Simulation summary

Q: What does isotropic Eliashberg theory in PBEsol give for monoclinic GaIr$_4$Ge$_3$ (space group No. 6)?
A: The superconducting temperature by isotropic Eliashberg theory is 1.4 K.

Task: estimate the isotropic Eliashberg theory in PBEsol result for cubic YO (space group No. 225).
Answer: superconducting temperature by isotropic Eliashberg theory 13.4 K

Task: estimate the isotropic Eliashberg theory in r2SCAN result for hexagonal Be$_3$Pt$_2$Dy (space group No. 191).
Answer: superconducting temperature by isotropic Eliashberg theory 2.4 K

Task: estimate the isotropic Eliashberg theory in PBEsol result for orthorhombic In$_5$Y$_2$Ge (space group No. 47).
Answer: superconducting temperature by isotropic Eliashberg theory 0.1 K

Q: What does isotropic Eliashberg theory in PBEsol give for tetragonal Pd$_2$SrP$_2$ (space group No. 139)?
A: The superconducting temperature by isotropic Eliashberg theory is 0.5 K.
As measured, it has a superconducting temperature of 0.7 K (by heat capacity, on a single crystal).

Q: What does isotropic Eliashberg theory in PBEsol give for rhombohedral Ba$_2$N (space group No. 166)?
A: The superconducting temperature by isotropic Eliashberg theory is 1.6 K.

Task: estimate the isotropic Eliashberg theory in PBEsol result for tetragonal BeTc$_2$Si$_2$ (space group No. 139).
Answer: superconducting temperature by isotropic Eliashberg theory 22.6 K

Q: What does isotropic Eliashberg theory in PBEsol give for cubic Tc$_4$Mo$_3$Zr (space group No. 229)?
A: The superconducting temperature by isotropic Eliashberg theory is 10.4 K.

Q: What does isotropic Eliashberg theory in PBEsol give for cubic Re$_2$Hf (space group No. 227)?
A: The superconducting temperature by isotropic Eliashberg theory is 13.0 K.
As measured, Re2Hf (C14, P63/mmc) has a superconducting temperature of 4.8 K.

Task: estimate the isotropic Eliashberg theory in PBEsol result for SrCuSi3 (space group I4mm).
Answer: superconducting temperature by isotropic Eliashberg theory 0.0 K

Q: What does isotropic Eliashberg theory in PBEsol give for tetragonal Os$_2$CaSi$_2$ (space group No. 139)?
A: The superconducting temperature by isotropic Eliashberg theory is 0.0 K.

Q: What does isotropic Eliashberg theory in PBEsol give for A15 Mo3Si (space group Pm-3n)?
A: The superconducting temperature by isotropic Eliashberg theory is 0.6 K.
As measured, Mo3Si (Pm-3n) has a superconducting temperature of 1.3 K.

Q: What does isotropic Eliashberg theory in r2SCAN give for rhombohedral ScYS$_2$ (space group No. 166)?
A: The superconducting temperature by isotropic Eliashberg theory is 5.9 K.

Q: What does isotropic Eliashberg theory in PBEsol give for cubic InCdCu$_4$ (space group No. 216)?
A: The superconducting temperature by isotropic Eliashberg theory is 0.2 K.

Task: estimate the isotropic Eliashberg theory in PBEsol result for CaZr3P4 (space group R-3m).
Answer: superconducting temperature by isotropic Eliashberg theory 0.4 K

Q: What does isotropic Eliashberg theory in PBEsol give for trigonal PbInHg (space group No. 156)?
A: The superconducting temperature by isotropic Eliashberg theory is 4.0 K.

Task: estimate the isotropic Eliashberg theory in PBEsol result for rhombohedral Pd$_2$Ba$_3$ (space group No. 166).
Answer: superconducting temperature by isotropic Eliashberg theory 0.0 K

Q: What does isotropic Eliashberg theory in PBEsol give for Pd6PbSe2 (space group I4mm)?
A: The superconducting temperature by isotropic Eliashberg theory is 0.2 K.

Task: estimate the isotropic Eliashberg theory in PBEsol result for rhombohedral Ir$_2$La$_2$I (space group No. 166).
Answer: superconducting temperature by isotropic Eliashberg theory 0.3 K

Task: estimate the isotropic Eliashberg theory in PBEsol result for rhombohedral In$_5$PtNi$_2$ (space group No. 166).
Answer: superconducting temperature by isotropic Eliashberg theory 0.0 K

Task: estimate the isotropic Eliashberg theory in r2SCAN result for tetragonal Sn$_3$PdLa (space group No. 107).
Answer: superconducting temperature by isotropic Eliashberg theory 0.0 K

Task: estimate the isotropic Eliashberg theory in PBEsol result for AlB2-type TiB$_2$ (space group No. 191).
Answer: superconducting temperature by isotropic Eliashberg theory 0.0 K

Q: What does isotropic Eliashberg theory in PBEsol give for tetragonal Pt$_3$LaSi (space group No. 99)?
A: The superconducting temperature by isotropic Eliashberg theory is 1.0 K.
When Pt3LaSi (P4mm) is measured, the superconducting temperature is 0.6 K.

Q: What does isotropic Eliashberg theory in PBEsol give for tetragonal Ir$_2$LaSi$_2$ (space group No. 139)?
A: The superconducting temperature by isotropic Eliashberg theory is 0.1 K.
In the lab, Ir2LaSi2 (P4/nmm) shows a superconducting temperature of 1.56 K.

Q: What does isotropic Eliashberg theory in PBEsol give for Nb4BAs3 (space group R3m)?
A: The superconducting temperature by isotropic Eliashberg theory is 0.0 K.

Q: What does isotropic Eliashberg theory in PBEsol give for LiLuTl2 (space group Fm-3m)?
A: The superconducting temperature by isotropic Eliashberg theory is 0.0 K.

Q: What does isotropic Eliashberg theory in PBEsol give for cubic Hg$_2$BaK (space group No. 225)?
A: The superconducting temperature by isotropic Eliashberg theory is 2.0 K.

Task: estimate the isotropic Eliashberg theory in PBEsol result for orthorhombic LaTe$_3$ (space group No. 63).
Answer: superconducting temperature by isotropic Eliashberg theory 1.2 K

Q: What does isotropic Eliashberg theory in PBEsol give for hexagonal NbTiC$_2$ (space group No. 194)?
A: The superconducting temperature by isotropic Eliashberg theory is 20.0 K.

Task: estimate the isotropic Eliashberg theory in PBEsol result for Ta2Te (space group P4/nmm).
Answer: superconducting temperature by isotropic Eliashberg theory 7.9 K

Task: estimate the isotropic Eliashberg theory in PBEsol result for hexagonal Pt$_3$Pd (space group No. 194).
Answer: superconducting temperature by isotropic Eliashberg theory 2.0 K

Q: What does isotropic Eliashberg theory in PBEsol give for cubic ZnAuGe (space group No. 216)?
A: The superconducting temperature by isotropic Eliashberg theory is 1.0 K.